First-principles data

orthorhombic germyl chloride (GeH3Cl) (Cmc21) by optB86b-vdW => ΔH_f -0.22 eV per atom
(111)-oriented C54 titanium disilicide surface by r²SCAN => WF 4.52 eV; vs measured: TiSi2 (Fddd): work function 3.95 eV
Li2TiTeO6 (P2/c) by HSE => magnetic moment per atom 0.00 μB per atom
BaPt2SnBi (P21/m) by r²SCAN => photon-energy span of the hyperbolic band 0.00 eV, chroma C* 13, L* 78, colour coordinate a* 0.00, colour coordinate b* 13, minimum plasma energy over polarizations 2.24 eV
Tl2MnSnSe4 (I-42m) by PBEsol+U, on the structure from r²SCAN+rVV10 => electronic part of the relative permittivity (ε_el) 9.96
pre-perovskite PTO by r²SCAN => magnetic moment per atom 0.00 μB per atom
CoNi6Al (Fm-3m), j: 1.08, double counting: fixed, bands: r2scan, kelvin: 600 by r²SCAN+DMFT at 600 K with J = 1.08 eV and a fixed double counting, paramagnetic, with an assumed rate for phonons => DMFT resistivity in the paramagnetic state at 600 K 48 micro-ohm cm
monoclinic Na2BaSi2O6 (P21), temperature: 300, mass of: Ba, mass: 23.0 by Boltzmann equation in r²SCAN, with Ba's mass set to 23 => relative coherence contribution to the lattice thermal conductivity at 300 K (BTE, r2SCAN, one element's mass changed) 30.99 %, r2SCAN BTE 4ph share of heat-carrying phonon scattering at T = 300 K with mass substitution on one element 20.7 %, mean free path Λ_50 at which the normalized cumulative κ_lat reaches 0.5 (r²SCAN BTE, one element's mass modified, T = 300 K) 5.7 nm, lattice thermal conductivity along the a axis at 300 K from the Boltzmann transport equation in r2SCAN with the atomic mass of one element changed 1.17 W/(m K), κ_L along b at 300 K (r2SCAN, phonon BTE, modified mass for one element) 2.50 W/(m K), κ_L along c at 300 K (r2SCAN BTE, mass of one atomic species changed) 1.50 W/(m K)
CdZn3S4 (I-42m), temperature: 900, bands: hse06, carriers: holes, doping: 19 by derived from AMSET without the carriers' screening of phonons (r²SCAN's bands fitted to HSE06's, with spin-orbit coupling), and from the phonons' Boltzmann equation (r²SCAN+rVV10) => maximum p-type thermoelectric figure of merit at 900 K (κ_L scaled from 300 K) 0.408
orthorhombic barium bismuth niobate (BaBi2Nb2O9) (Cmc21) by HSEsol => theoretical E_g (direct) 3.57 eV, theoretical band gap with SOC 3.51 eV, D_calc 7.57 g cm⁻³, energy relative to competing phases -2 meV per atom; vs measured: BaBi2Nb2O9 (I4/mmm): band gap 3.3 eV (powder, UV-visible absorption edge)
rhombohedral Pm2SCl2 (R-3m) by rev-vdW-DF2 => ΔH_f -2.23 eV per atom
2H-molybdenum diselenide by r²SCAN+rVV10 => modulus of rigidity 35 GPa, Young's modulus 85 GPa
(121)-oriented tetragonal AgAlGeSe4 surface (I-4) by r²SCAN+rVV10 (remark: may be polar) => surface energy per unit area 0.65 J m-2
(110)-oriented cubic BaSrPb2O6 surface (Fm-3m) by r²SCAN => E_vac − E_VBM 6.24 eV
ilmenite-type magnesium metastannate by r²SCAN (remark: without LO-TO splitting) => highest optical phonon frequency at Γ 640 1/cm
Cu(IO3)2 (P21), temperature: 300 by Boltzmann equation in PET-OMat, on a structure that the potential relaxed and DFT didn't => mean relative phonon linewidth at 300 K (BTE, machine-learning potential) 3.92 %, off-diagonal share of the lattice thermal conductivity at 300 K in an MLIP-based BTE calculation 22.58 %, τ_4ph⁻¹/τ_tot⁻¹ for heat-carrying phonons at T = 300 K (machine-learned potential, Boltzmann equation) 13.4 %, phonon mean free path at 50% cumulative lattice thermal conductivity at 300 K (BTE, machine-learning potential) 12.4 nm
Sr2Au2Sn (Immm) by r²SCAN => theoretical bandgap energy 0.00 eV
rhombohedral K2Ni3F8 (R-3m) by r²SCAN+U => bulk modulus K 52 GPa
monoclinic Cu2ZnSiTe2S2 (C2) by strained cells' stresses (r²SCAN+rVV10) => AMSET input longitudinal modulus 115 GPa
GdAgSb2 (P4/nmm) by r²SCAN => ΔH_f -0.71 eV per atom
tetragonal CuMg2AlTe4 (I-42m) by r²SCAN => lattice thermal conductivity along the a axis at 300 K from the Boltzmann transport equation with r2SCAN 7.26 W/(m K), κ_ph(300 K) parallel to b from the Peierls–Boltzmann equation at the r²SCAN level 7.26 W/(m K), κ_ph ∥ c (300 K, BTE, r2SCAN) 6.65 W/(m K), mean free path above which phonons carry half of the heat at 300 K (Boltzmann transport, r²SCAN) 140.1 nm, isotopically pure average lattice thermal conductivity at 300 K (r2SCAN, BTE) 7.23 W/(m K), relative weight of four-phonon processes in the scattering of heat-conducting phonons at 300 K (r2SCAN Boltzmann transport) 18.0 %
tetragonal Fe5AlSi4 (P4/mmm) by r²SCAN => D_calc 6.71 g cm⁻³, energy relative to competing phases 18 meV per atom, atomisation energy per atom 4.84 eV per atom, electronic density of states at the Fermi level N(E_F) 0.19 per eV per atom
YAG (yttrium aluminum garnet) (Ia-3d) by r²SCAN => lattice thermal conductivity along the a axis at 300 K from the Boltzmann transport equation with r2SCAN 9.63 W/(m K), κ_ph(300 K) parallel to b from the Peierls–Boltzmann equation at the r²SCAN level 9.63 W/(m K), κ_ph ∥ c (300 K, BTE, r2SCAN) 9.63 W/(m K), mean free path above which phonons carry half of the heat at 300 K (Boltzmann transport, r²SCAN) 177.6 nm, isotopically pure average lattice thermal conductivity at 300 K (r2SCAN, BTE) 9.69 W/(m K), relative weight of four-phonon processes in the scattering of heat-conducting phonons at 300 K (r2SCAN Boltzmann transport) 2.0 %; vs measured: thermal conductivity 0.107 W/(cm K), or 10.7 W/(m K) (garnet, single crystal, 293 K), thermal conductivity 0.105 W/(cm K) (ceramic, 293 K, laser flash)
orthorhombic Na5AsSe4Br2 (Amm2), gap: G0W0, wavelength: 589, thickness: 500 by r²SCAN with independent particles and G0W0's gap, at 589 nm => n at 589 nm (for ħω < direct E_g) 1.96, birefringence at 589 nm (if below the direct band gap) 0.060